Within HSE, the strontium platinum bromide SrPtBr6 [R-3, No. 148] (on the lattice of SrNiBr6) is found to have a calculated smallest direct gap of 2.543 eV, a modulus of rigidity (Hill average) of 10.73 GPa, a VRH Young's modulus of 28.64 GPa, an elastic modulus C11 of 43.48 GPa, an elastic modulus C12 of 19.08 GPa and an elastic modulus C13 of 21.71 GPa.

the scandium indium selenide ScInSe3 [R3m, No. 160] (on the lattice of YInSe3) was studied in HSEsol, where its calculated smallest direct gap equals 1.416 eV.

Within r²SCAN, Ag6Si2O7 [P2/c] is found to have a calculated smallest direct gap of 0.817 eV.

SiGe [P-4m2] (+1.5% biaxial strain in the (100) plane) was studied in AM05, where its calculated smallest direct gap equals 0.346 eV.

AlB2N3 [P63mc, No. 186] was studied in sX-LDA, where its calculated smallest direct gap equals 6.362 eV and its 50th-percentile optical transition energy equals 11.80 eV.

Within rVV10, AgH4C2N3Se2 [P21/c] (on the lattice of AgH4C2N3S2) is found to have a calculated smallest direct gap of 1.776 eV.

AlSCl [R3m, No. 160] was studied in rev-vdW-DF2, where its calculated smallest direct gap equals 3.756 eV.

RbAgC2N2 [R-3m, No. 166] was studied in DFT-LDA, where its calculated smallest direct gap equals 3.272 eV.

Within HSE, ScGe2BiS5 [R3m, No. 160] is found to have a calculated smallest direct gap of 0.634 eV.

the cadmium lead oxide Cd2Pb3O8 [C2/m, No. 12] was studied in HSE, where its calculated smallest direct gap equals 1.428 eV.

ordered Cd0.25Hg0.75S [P-43m, No. 215] (-1.5% biaxial strain in the (110) plane) was studied in r²SCANh, where its calculated smallest direct gap equals 0.711 eV.

Within DD-r²SCANH, the lutetium scandium aluminum oxide Lu2ScAlO6 [C2/m, No. 12] (+3% uniaxial strain along [010]) is found to have a calculated smallest direct gap of 6.565 eV.

As measured, unstrained SnO (P4/nmm) has a smallest direct gap of 2.27 eV. Within r²SCAN, SnO [Pmn21] (+1.8% shear strain between [001] and [010]) is found to have a calculated smallest direct gap of 2.337 eV.

Na3Ba3As2Bi [P-62m, No. 189] was studied in evGW0@r²SCAN, where its calculated smallest direct gap equals 1.591 eV.

ordered Cd0.5Zn0.5GeAs2 [I-4, No. 82] was studied in HSE, where its calculated smallest direct gap equals 0.718 eV.

the barium tin fluoride BaSnF6 [Fm-3m, No. 225] (+0.8% biaxial strain in the (111) plane) was studied in PBEsol+D3(BJ), where its calculated smallest direct gap equals 5.845 eV.

Within CAM-B3LYP, Lu2Zr2S7 [Fd-3m] (on the lattice of La2Zr2S7) is found to have a calculated smallest direct gap of 4.308 eV.

Within GGA-PBEsol, Zn7S3Se4 [Imm2] (+0.5% biaxial strain in the (001) plane) is found to have a calculated smallest direct gap of 1.351 eV.

Yb4As2O [I4/mmm, No. 139] was studied in PBE0 (remark: 4f levels left out), where its calculated smallest direct gap equals 2.474 eV and its 50th-percentile optical transition energy equals 5.751 eV.

Within HSE, GaTeS [P21/c, No. 14] is found to have a calculated smallest direct gap of 0.852 eV.

Within r²SCAN, the barium zirconium oxide Ba4Zr4O11 [Amm2, No. 38] is found to have a calculated smallest direct gap of 0.495 eV.

SOCl2 [P21/c, No. 14] (at 4 GPa) was studied in N12, where its calculated smallest direct gap equals 3.675 eV.

C19H14F6N2 [P-1, No. 2] (at 1 GPa) was studied in HSE06+D3, where its calculated smallest direct gap equals 2.617 eV.

the potassium indium oxide KInO2 [R-3m, No. 166] (on the lattice of AgInO2) was studied in HSE, where its calculated smallest direct gap equals 2.764 eV.

C10H18Br2N4S2Sn [P-1, No. 2] (-2.4% uniaxial strain along [010]) was studied in HSE06+D3(BJ) (remark: doubtful: the cells may differ in a second way, such as a distortion that only some of them made, so their differences needn't come from the stated change), where its calculated smallest direct gap equals 4.546 eV.

ordered Cs2.5K0.5Sb [P-6m2, No. 187] (on the lattice of Cs5KBi2) was studied in r²SCAN, where its calculated smallest direct gap equals 0.568 eV.

CsAu [Pm-3m] (at 4 GPa) was studied in PBE0@PBE, where its calculated smallest direct gap equals 1.535 eV.

the scandium gallium aluminum phosphide Sc3Ga2Al3P8 [Cmm2, No. 35] was studied in WC, where its calculated smallest direct gap equals 0.769 eV.

Within evGW@r²SCAN, C10H2F4O2S [P-1, No. 2] (at 2 GPa) is found to have a calculated smallest direct gap of 6.169 eV.

Within HSE, the magnesium cadmium zinc selenide MgCdZn4Se6 [P3m1, No. 156] is found to have a calculated smallest direct gap of 1.992 eV and a harmonic average of the effective mass of holes over crystal directions of 0.455 m0.

When unstrained Cu3PSe4 (Pmn21) is measured, the band gap is 1.4 eV (powder, 295 K, diffuse reflectance). enargite-type Cu3PSe4 (+2% uniaxial strain along [100]) was studied in HSE (remark: doubtful: the result may owe much to the strain of another method's geometry), where its calculated smallest direct gap equals 1.110 eV.

Within HSE, Na2LiWO3H3 [R3, No. 146] is found to have a calculated smallest direct gap of 4.814 eV.